First-principles data

When unstrained KBr (Fm-3m) is measured, the volume is 35.69 Å³/atom (diffraction). Within PET-MAD-S 1.6+D3(BJ) (machine-learned potential), rock-salt KBr (space group Fm-3m) (-1.5% uniaxial strain along [111]) is found to have a V/N of 34.9 A^3/atom.
Within r2SCAN+D3(BJ)-ATM, C12H4I4Te2S4 (space group P-1) is found to have a heat of formation of 0.23 eV atom⁻¹.
Within PET-OMat-S (machine-learned potential), Pt5Cr (space group P4/mmm) is found to have a V/N of 14.9 A^3/atom.
antifluorite magnesium germanide (+2% biaxial strain in the (111) plane) was studied in HSE06, where its V/N equals 22.3 A^3/atom.
Al3InP4 (space group Amm2) was studied in evGW@r2SCAN, where its calculated Eg^dir equals 2.411 eV.
Within MEAM (force field), MnCo3 (space group P63/mmc) (+1% biaxial strain in the (0001) plane) is found to have a strain energy of 2.186 meV atom⁻¹ and an average in-plane stress (σxx + σyy)/2 (tensile > 0) of 3.068 GPa.
Pt6TiHf3 (space group Amm2) was studied in r2SCAN+rVV10, where its electronic DOS in a window of about ±0.2 eV centered on the Fermi energy equals 0.473 states/eV per atom.
Within RS-DDH, InAcOSe2 (space group P4/nmm) is found to have a calculated Eg^dir of 2.026 eV.
When YbMnSb2 (orthorhombic Pnma) is measured, the ordered moment is 3.17 μB (single crystal, for Mn, single-crystal neutron diffraction). Within rVV10+SOC, YbMnSb2 (space group P4/nmm) (spins up-up-down-down) (remark: 4f moments left out) is found to have an electronic DOS in a window of about ±0.4 eV centered on the Fermi energy of 0.605 states/eV per atom, a largest single-site spin moment (m_max) of 2.954 μB, a largest magnitude of the atomic orbital moment μL of 0.053 μB and an energy relative to the ferromagnetically initialized state of -82.54 meV per Mn atom.
Within sX-LDA, MoW2Se6 (space group P-6m2) is found to have a calculated band gap of 1.29 eV.
Within r²SCAN, Sn2Ta (space group P6_422) is found to have a D_calc of 11.27 g cm⁻³, a nearest-neighbor distance averaged over all atoms of 2.916 Å, a lattice parameter a of 5.366 Å, a lattice constant c of 7.416 Å and a shortest Sn nearest-neighbor distance of 2.916 Å.
Zn2PbSrO2S2 (space group P3m1) (+1.2% uniaxial strain along [11-20]) was studied in r2SCAN+rVV10, where its median photon energy hν for optical transitions equals 6.219 eV, its strain energy equals 0.713 meV atom⁻¹ and its uniaxial normal stress (compression negative) equals 1.016 GPa.